Task: estimate the HSE06 result for the (110) surface of BiNbTe4 in Imma (8.5 Å film).
Answer: calculated band gap Eg 0.00 eV

Task: estimate the PBEsol result for an isolated sheet of SnO (tin monoxide).
Answer: calculated band gap Eg 2.99 eV

Q: What does PBE0@PBE give for Al4BAs5 in Imm2?
A: The calculated band gap Eg is 2.26 eV.

Q: What does PBE give for Ag3Cd (0001) in P6_3/mmc, hexagonal (film 7.1 angstroms in thickness)?
A: The calculated band gap Eg is 0.00 eV.

Q: What does PBEsol give for CsAlBr4 (cesium tetrabromoaluminate) in Pnma, orthorhombic?
A: The calculated band gap Eg is 4.16 eV.

Task: estimate the PBEsol result for AsIn3NP (100) in Imm2, orthorhombic (film 4.0 angstroms in thickness).
Answer: calculated band gap Eg 0.37 eV

Task: estimate the PBEsol+D3(BJ) result for Ca4TeSe3 in Pm-3m.
Answer: calculated band gap Eg 1.80 eV

Task: estimate the PBE result for OSSn (001) in P2_13, cubic (film 11.5 angstroms in thickness).
Answer: calculated band gap Eg 1.06 eV

Task: estimate the PBE result for IrRu3 (100) in Imm2, orthorhombic (film 5.4 angstroms in thickness).
Answer: calculated band gap Eg 0.00 eV

Q: What does LDA give for ordered Hf0.2Zr0.4Ti0.4N in Immm, orthorhombic?
A: The calculated band gap Eg is 0.00 eV.

Q: What does PBEsol give for ilmenite-type zinc metastannate (0001) (film 9.4 angstroms in thickness)?
A: The calculated band gap Eg is 2.13 eV.
Experiment gives bulk ZnSnO3 (R-3) a band gap of 3.7 eV (powder, optical absorption).

Q: What does PBE0@PBE give for a (001) slab of open-framework silicon (Si24) in Cmcm, orthorhombic (H-terminated 6.4 Å slab)?
A: The calculated band gap Eg is 2.02 eV.
Measurements on bulk Si (Cmcm) find a band gap of 1.29 eV (powder, optical absorption edge).

Task: estimate the PBEsol result for CoRu (110) in P4/mmm, tetragonal (film 3.6 angstroms in thickness).
Answer: calculated band gap Eg 0.00 eV

Task: estimate the PBE result for a (110) film of AlAs (about 12 Å thick).
Answer: calculated band gap Eg 1.03 eV

Task: estimate the HSE06 result for the (110) surface of HgTe in F-43m (11.8 Å film).
Answer: calculated band gap Eg 0.90 eV
Experimentally, bulk HgTe (zincblende, F-43m) has a band gap of 0.0 eV (298 K, zero-gap, direct).

Q: What does PBE+D3(BJ) give for Janus SSeSn in P3m1, trigonal?
A: The calculated band gap Eg is 0.75 eV.
As measured, SSeSn (alloy, P-3m1) has a band gap of 1.59 eV (nanostructure, diffuse reflectance).